r2SCANh gives Sr7Ag7CuHgAs8O32 [P1, no. 1] a calculated band gap with spin-orbit coupling of 1.77 eV, a density of 5.48 g/cm³ and an energy above competing phases of 51 meV/atom.

optB86b-vdW predicts that B2S3 [C2/m] has a volume of 18 Å³/atom. As measured, B2S3 (P21/c) has a volume of 20.04 Å³/atom (diffraction).

r2SCAN predicts that CrNb2BC2 [Cmcm, no. 63] has a volume of 10 Å³/atom.

r2SCAN gives Ta12C7 [P31m] a shear modulus of 121 GPa and a Young's modulus of 315 GPa.

G0W0@HSE06 predicts that cadmium selenide (CdSe) [Fm-3m, no. 225] (start: HSE06) has an excess of the least direct gap over the band gap by G0W0 from HSE06 of 1.39 eV.

HSE06 predicts that CaSiP2 [I-42d, no. 122] has a calculated band gap of 2.1 eV.

r2SCAN+rVV10 gives La2Al2Si2As [R-3m] a formation energy of -0.9 eV/atom.

r2SCAN+rVV10 gives the Th-Ni compound ThNi3 [R-3m, no. 166] a volume of 15 Å³/atom.

r2SCAN predicts that the La-Cu-Ga compound La2CuGa3 [P-6m2, no. 187] has a volume of 23 Å³/atom.

r2SCAN gives Ca2AuN (calcium gold nitride) [R-3m, no. 166] a volume of 20 Å³/atom. When Ca2AuN (Cmcm) is measured, the volume is 19.89 Å³/atom (diffraction).

r2SCAN gives Ta14HgTe2Se2 [P-4m2] a density of 12.51 g/cm³, an energy above competing phases of 19 meV/atom, a cohesive energy of 6.63 eV/atom and a states at Fermi level of 0.62 per eV per atom.

r2SCAN+rVV10 gives NaOH·H2O [P21/c, no. 14] a bulk modulus of 26 GPa.

r2SCAN+rVV10 gives the Lu-Pd compound Lu3Pd4 [R-3, no. 148] a volume of 19 Å³/atom.

r2SCAN gives Y2Ge3 [Immm] a volume of 22 Å³/atom.

r2SCAN predicts that Sr7BeTa32O88 (strontium beryllium tantalum oxide) [P1, no. 1] has a density of 7.76 g/cm³ and an energy above competing phases of 14 meV/atom.

the study of a defect (r2SCAN, against HSE06's band edges, with one trapped carrier's self-interaction removed) predicts that Se on Br's site in Li4MgCd2ZnTe4Br4 [Pmc21] has a defect's formation energy in mid-gap, under the growth that favours it of -0.20 eV.